| formula | symmetry | case | method | volume per atom [Å³/atom] | lab value |
|---|---|---|---|---|---|
| Al4Te2SeS | P3m1, No. 156 | biaxial ε∥ = +0.8%, (0001) plane | PBE+D3(BJ) | 26.8 | - |
| Te | Pm-3m, No. 221 | biaxial ε∥ = -1%, (001) plane | rSCAN | 31.9 | unstrained Te (P3121): volume 34.00 Å³/atom (diffraction) |
| Bi2S3 | R-3m, No. 166 | - | PBEsol+D3(BJ) | 24.2 | Bi2S3 (Pnma): volume 25.35 Å³/atom (diffraction) |
| Sr3ZrTi2O9 | P4/mmm | - | DFT-PBEsol | 12.6 | - |
| LaIr3 | R-3m, No. 166 | - | DFT-PBEsol | 18.1 | - |
| Zr2Nb6C3N5 | P3m1, No. 156 | biaxial ε∥ = -3%, (0001) plane | PET-MAD-S 1.6 (machine-learned potential) | 11.3 | - |
| L12 Ag3In | - | biaxial ε∥ = -0.8%, (111) plane | DFT-PBE | 18.9 | unstrained Ag3In (Pm-3m): volume 17.79 Å³/atom (diffraction) |
| Hf2VN3 | P2/m, No. 10 | biaxial ε∥ = +2.4%, (001) plane | DFT-PBEsol | 10.9 | - |
| Na4Ag4Se2TeS | I4mm, No. 107 | - | DFT (LDA) | 20.6 | - |
| Mn2CoO3 | P-3m1 | - | SevenNet-0 (machine-learned potential) | 11.1 | - |
| TiNiSi2 | P4/mmm, No. 123 | biaxial ε∥ = -1.5%, (001) plane | DFT-PBEsol | 12.3 | - |
| TlGaPAs | Pmm2, No. 25 | - | DFT-PBEsol | 24.7 | - |